DFT results

Crystal	Space group	Case	expt.	Theory	Remark	Result
8H-ZnS	-	+2.4% equibiaxial strain in (11-20)	unstrained ZnS (8-layer polytype, P63mc): volume = 19.71 Å³/atom (diffraction)	Stillinger-Weber (force field)	-	atomic volume 20.2 Å³/atom
GaAl3As2P2	Pm	-4.5% uniaxial strain along [010]	-	SevenNet-0+D3(BJ) (machine-learned potential)	-	strain energy E_s 11.73 meV atom⁻¹; stress along the uniaxial loading direction (positive for tension) -3.768 GPa
AlCo7	Fm-3m, cubic	+1.5% equibiaxial strain in (001)	-	PET-OMat-S (machine-learned potential)	-	strain energy E_s 2.498 meV atom⁻¹; half-trace of the in-plane stress tensor (compression negative) 2.228 GPa
BaGeAs2O8	C2/m, monoclinic	+0.8% equibiaxial strain in (001)	-	v2-sregTM	-	theoretical band gap E_g 3.26 eV
C6H6BrN	P21/m	at 1.5 GPa	-	MS1	doubtful	electron effective mass m* 3.07 m_e
TiZrMg2O6	P4/mmm, tetragonal	-	-	DFT-PBEsol	-	atomic volume 12.4 Å³/atom
Ga2PbSe2Te2	Cccm, orthorhombic	-	-	HISS	-	theoretical band gap E_g 2.11 eV
zinc-blende AlAs	F-43m	-	electronic permittivity = 8.16 (sphalerite, extrapolated to high frequency), refractive index = 3.1 (approximate)	DFT-PBEsol	-	orientationally averaged electronic relative permittivity ε_r,∞ 9.516; n_∞ (orientational average) 3.085; extraordinary minus ordinary refractive index 0.000
MoSe3	Imma, orthorhombic	-	-	DFT-HSE06	-	theoretical band gap E_g 0.00 eV
TaHf2Se6	R-3, rhombohedral	under biaxial strain of +1.6% in the (0001) plane, other dimensions fixed	-	rev-vdW-DF2	-	density of states N(E) averaged over approximately E_F ± 0.2 eV 0.442 states/eV per atom; strain energy E_s 5.353 meV atom⁻¹; half-trace of the in-plane stress tensor (compression negative) 2.239 GPa
Fe	Fm-3m, cubic	+0.5% [111] uniaxial strain	unstrained Fe (α, Im-3m): density = 7.87 g/cm³; unstrained Fe (γ, fcc, Fm-3m): a = 3.59 Å	DFT-PBEsol	-	lattice parameter along the a axis 3.411 angstrom; density ρ 9.344 g/cm3; nearest-neighbor distance averaged over all atoms 2.408 angstrom; shortest Fe–neighbor distance in the first coordination shell 2.408 angstrom; maximum first-shell Fe–neighbour separation r_max 2.417 angstrom; average strain perpendicular to the loading direction -0.083 %
Zr2I4BrCl	Pm	at 1.5 GPa	-	r2SCAN+D3(BJ)	-	lattice parameter along the a axis 6.902 angstrom; lattice constant b 6.374 angstrom; lattice constant c 6.883 angstrom; density ρ 5.034 g/cm3; nearest-neighbor distance averaged over all atoms 2.737 angstrom; shortest I–neighbor distance in the first coordination shell 2.863 angstrom
V4Mo3Ni	P4/mmm	-	-	PET-OMat-S (machine-learned potential)	-	elastic stiffness constant C44 33.34 GPa; Poisson's ratio (Hill) 0.386; v_L (polycrystal) 5.792 km s⁻¹; speed of sound (shear waves, polycrystal) 2.499 km s⁻¹; Debye temperature from elastic constants 349.1 K
Ge2H12B2N2	P21/c, monoclinic	-	-	DFT-HSE06	doubtful	harmonic mean of the directional hole effective masses 1.998 m_e
LaIrGaSi	Cmcm	-	-	DFT-HSE06	without LO-TO splitting	highest Γ-point phonon frequency 329 cm⁻¹
Co3NiPt2	C2/m, monoclinic	-	-	r2SCAN+rVV10	-	density of states N(E) averaged over approximately E_F ± 0.2 eV 0.896 states/eV per atom; spin polarization near E_F -68.23 %; largest atomic spin magnetic moment 2.071 Bohr magnetons